First-principles data

We ran DFT-PBEsol on In in I4/mmm and found that its ρ_calc is 7.470 g/cc and its average distance from In to its 12 nearest neighbors is 3.316 Å. In the lab, In (I4/mmm) shows a density of 7.31 g/cm³ (face-centred tetragonal, 293 K).

We ran DFT-PBE on In4Al4P4SbAs3 in R3m and found that its ρ_calc is 4.186 g/cc, its average nearest-neighbor distance is 2.465 Å, its unit-cell edge length a is 8.361 Å, its unit-cell edge length c is 20.40 Å, its average distance from As to its 4 nearest neighbors is 2.565 Å and its average distance from Sb to its 4 nearest neighbors is 2.674 Å.

We ran DFT-PBE on defect chalcopyrite CdIn₂Se₄ and found that its ρ_calc is 5.139 g/cc, its average nearest-neighbor distance is 2.646 Å, its unit-cell edge length a is 6.004 Å, its unit-cell edge length c is 11.79 Å and its average distance from In to its 4 nearest neighbors is 2.639 Å. In experiments on it, the density is 5.54 g/cm³ (β) and a = 5.81, c = 11.62 Å (β).

When tetragonal TaPO₅ in P4/nmm, tetragonal is calculated with DFT-PBE, the ρ_calc is 5.633 g/cc, the average nearest-neighbor distance is 1.620 Å, the unit-cell edge length a is 6.514 Å, the unit-cell edge length c is 4.056 Å and the mean nearest-neighbor distance dNN(Ta) is 1.816 Å.

When triclinic Cs₂Zn₂B₂AsP₃O₁₆ in P1, triclinic is calculated with DFT (LDA), the ρ_calc is 3.875 g/cc, the average nearest-neighbor distance is 1.656 Å, the unit-cell edge length a is 7.418 Å, the length of lattice vector b is 7.776 Å, the unit-cell edge length c is 7.917 Å and the average distance from P to its 4 nearest neighbors is 1.540 Å.

When Ta3VZr4C4N4 in P3m1 is calculated with DFT-PBEsol, the ρ_calc is 9.632 g/cc, the average nearest-neighbor distance is 2.220 Å, the unit-cell edge length a is 6.080 Å, the unit-cell edge length c is 5.724 Å, the average distance from Ta to its 6 nearest neighbors is 2.216 Å and the average distance from V to its 6 nearest neighbors is 2.189 Å.

When monoclinic Mg₆SeSTe₄ in Cm, monoclinic is calculated with DFT-r2SCAN, the ρ_calc is 4.463 g/cc, the average nearest-neighbor distance is 2.806 Å, the unit-cell edge length a is 21.10 Å, the length of lattice vector b is 4.067 Å, the unit-cell edge length c is 7.051 Å and the β (conventional cell) is 109.4 deg.

We ran r2SCAN+D3(BJ) on monoclinic BiSb₃Se₃Te₃ in Cm, monoclinic and found that its ρ_calc is 6.522 g/cc, its average nearest-neighbor distance is 2.884 Å, its unit-cell edge length a is 20.17 Å, its length of lattice vector b is 4.186 Å, its unit-cell edge length c is 7.249 Å and its β (conventional cell) is 96.63 deg.

We ran DFT-PBE on orthorhombic Cu₃TaSe₂S₂ in Cmm2, orthorhombic and found that its ρ_calc is 5.481 g/cc, its average nearest-neighbor distance is 2.368 Å, its unit-cell edge length a is 7.844 Å, its length of lattice vector b is 8.128 Å, its unit-cell edge length c is 5.642 Å and its average distance from S to its 4 nearest neighbors is 2.348 Å.

We ran DFT-PBEsol on cubic CsRb₃F₄ in Pm3̄m, cubic and found that its ρ_calc is 4.144 g/cc, its average nearest-neighbor distance is 2.856 Å, its unit-cell edge length a is 5.713 Å, its average distance from Rb to its 6 nearest neighbors is 2.856 Å and its average distance from Cs to its 6 nearest neighbors is 2.856 Å.

When monoclinic Ga₂AlInAs₂BiSb in Pm, monoclinic is calculated with DFT-PBEsol, the ρ_calc is 5.712 g/cc, the average nearest-neighbor distance is 2.535 Å, the unit-cell edge length a is 7.407 Å, the length of lattice vector b is 4.275 Å, the unit-cell edge length c is 7.416 Å and the β (conventional cell) is 109.4 deg.

When TaW2ZrSe6S2 in Pm is calculated with r2SCAN+D3(BJ), the ρ_calc is 7.635 g/cc, the average nearest-neighbor distance is 2.510 Å, the unit-cell edge length a is 5.906 Å, the length of lattice vector b is 3.381 Å, the unit-cell edge length c is 12.83 Å and the β (conventional cell) is 90.50 deg.

When rhombohedral Li₂TaNbO₆ in R3, rhombohedral is calculated with DFT (LDA), the ρ_calc is 6.253 g/cc, the average nearest-neighbor distance is 1.921 Å, the unit-cell edge length a is 5.078 Å, the unit-cell edge length c is 13.69 Å, the average distance from Nb to its 6 nearest neighbors is 1.978 Å and the average distance from Ta to its 6 nearest neighbors is 1.982 Å.

We ran PBE+D3(BJ) on orthorhombic Sb₂S₃ in Pnma, orthorhombic and found that its ρ_calc is 4.819 g/cc, its average nearest-neighbor distance is 2.544 Å, its unit-cell edge length a is 11.16 Å, its length of lattice vector b is 3.841 Å, its unit-cell edge length c is 10.92 Å and its mean nearest-neighbor distance dNN(S) is 2.549 Å. In the lab, it shows a density of 4.64 g/cm³ (black, 298 K) and a = 11.32, b = 3.833, c = 11.233 Å (diffraction, on the paper's own axes).

When orthorhombic CdSeO₄ in Pmn2₁, orthorhombic is calculated with DFT-PBE, the ρ_calc is 4.877 g/cc, the average nearest-neighbor distance is 1.777 Å, the unit-cell edge length a is 6.649 Å, the length of lattice vector b is 5.109 Å, the unit-cell edge length c is 5.119 Å and the average distance from Se to its 4 nearest neighbors is 1.680 Å.

We ran DFT-PBE on monoclinic SiGe₅P₈ in Pm, monoclinic and found that its ρ_calc is 3.180 g/cc, its average nearest-neighbor distance is 2.342 Å, its unit-cell edge length a is 9.973 Å, its length of lattice vector b is 3.847 Å, its unit-cell edge length c is 9.997 Å and its β (conventional cell) is 119.6 deg.